Cu2WO4 (P2/c) was studied in HSE06, where its calculated band gap equals 2.76 eV. Measurements on Cu2WO4 (P1) find a band gap of 1.97 eV (powder, diffuse reflectance).
Within r2SCAN, Sr2Pa2O7 (P21) is found to have a density of 6.68 g/cm³, an energy above competing phases of 70 meV/atom and a cohesive energy of 6.94 eV/atom.
rhombohedral TiAl₂NiO₆ (R3) was studied in r²SCAN+U, where its energy of formation equals -2.91 eV per atom.
Within r²SCAN+rVV10, rhombohedral GaCaBaSbO₆ (R3) is found to have a net moment of 0.00 μB per atom.
monoclinic CuY₆Cs₅Se₁₂ (P2₁/m) was studied in HSE06, where its calculated band gap equals 2.21 eV.
Within r2SCAN, tetragonal ZnCdMg₂Te₄ (I4̄) is found to have a volume of 32.9 Å³ per atom.
monoclinic RhNi₁₈Mg₁₇O₃₆ (C2/m) was studied in r²SCAN+U, where its net moment equals 0.00 μB per atom.
monoclinic Mg₂Cu₃AsO₆ (C2/m) was studied in HSE06, where its calculated band gap equals 2.45 eV.
A (100) slab of monoclinic Li₂Ca₅(CO₃)₆·2H₂O (Pc) was studied in r²SCAN+rVV10 (remark: from the mean of two unlike faces), where its semilocal electron affinity equals 0.29 eV and its semilocal ionisation energy equals 5.95 eV.
Within r2SCAN, hexagonal PtSr₂O₄ (P6̄2m) is found to have a net moment of 0.00 μB per atom.
triclinic Bi₂SbAsO₈ (P1̄) was studied in HSE06, where its calculated band gap equals 4.13 eV.
Ni11Mn3O16 (C2/m) was studied in r²SCAN+U, where its calculated band gap equals 1.35 eV.